Computed values

crystal & space group & case & observed & method & remark & volume [Å3/atom] \\
\hline
Sc$_3$Cd$_3$As$_3$Se$_2$S & Cm & - & - & GGA-PBEsol & doubtful: it relaxed to a cell whose proportions differ from the given one's by over 8% & 27.2 \\
MgP4 & P21/c & at 7.5 GPa & MgP4 (P21/c) at ambient pressure: volume = 19.46 Å³/atom (diffraction) & r²SCAN & - & 17.8 \\
NaAgHgSiSeTe3 & P1 & - & - & r²SCAN & - & 31.2 \\
AlSc$_2$Y$_2$N$_5$ & R3m & - & - & r²SCAN & - & 12.0 \\
wurtzite ZnO & P63mc & -2% biaxial strain in the (10-10) plane & unstrained ZnO (P63mc): volume = 11.80 Å³/atom (diffraction) & HSE & - & 11.7 \\
AlAuTa & P6$_3$/mmc & - & - & SevenNet-l3i5 (machine-learned potential) & - & 16.8 \\
CsKAgAs & Ama2 & - & - & HSE & - & 34.5 \\
ZrIr2Ni & P4/mmm & - & - & HSE & - & 14.5 \\